Computed values

With r2SCAN, we obtain for SnVAsO$_{6}$ [P312] (remark: not the ground state) a volume per atom of 10 Å3/atom.
Calculations on titanium trialuminide [P4/mmm] with HISS yield a density of states within about 0.2 eV of the Fermi energy of 0.597 states/eV per atom and an average band velocity magnitude at E$_{F}$ of 4.532 10⁵ m/s.
Calculations on CdMgO$_{2}$ [P6$_{3}$/mmc] with MACE-MPA-0 (machine-learned potential) yield a frequency of the lowest Γ-point optical mode (negative values denote imaginary frequencies) of -51.80 cm^-1.
Calculations on MnHfF$_{6}$ [P$\bar{1}$] with HSE06 (remark: doubtful) yield a conduction-band effective mass of 0.61 mₑ.
Measurements on unstrained SiO2 (C2/c) find a volume of 11.39 Å³/atom (diffraction). Calculations on coesite (silica) [C2/c] (biaxially strained by -0.5% in the (010) plane) with Vashishta (force field) yield a volume per atom of 12 Å3/atom.
With HSE06, we obtain for InAl$_{3}$P$_{2}$Sb$_{2}$ [R3m] (biaxially strained by +1% in the (0001) plane) a lattice constant a of 4.235 Å, a cell parameter along the c axis of 40.81 Å, a D$_{calc}$ of 3.940 g/cm³, a mean nearest-neighbor separation of 2.490 Å, a shortest Al nearest-neighbour distance of 2.359 Å and a longest Al bond length in the first coordination shell of 2.657 Å.
Calculations on HgBe$_{4}$S$_{5}$ [I$\bar{4}$m2] (-3% [110] uniaxial strain) with HSE06 yield a calculated E$_{g}$ of 3.0 eV.
With PBEsol, we obtain for TaMoPt2 [Cmmm] a calculated E$_{g}$ of 0.0 eV.
With r2SCAN, we obtain for Cd2PtAg [P4/mmm] a D$_{calc}$ of 12.31 g/cm³, a mean nearest-neighbor separation of 2.859 Å, a lattice constant a of 4.850 Å, a cell parameter along the c axis of 3.027 Å and a mean Cd-site bond distance (CN = 14) of 3.046 Å.
With DD-RSH-CAM, we obtain for Ti2Pt2GeSi [R3m] a calculated direct gap E$_{g}$,dir of 1.840 eV.
Calculations on ZrTiSe4 [C2/m] with rVV10 yield a formation energy from the elements of -1.2 eV atom⁻¹.
With PET-OMAD-S (machine-learned potential), we obtain for barium yttrium oxide [Fd$\bar{3}$m] (+2.25% (110) biaxial strain, out-of-plane dimension fixed) a strain energy of 11.83 meV per atom and an average in-plane stress (tensile positive) of 4.888 GPa.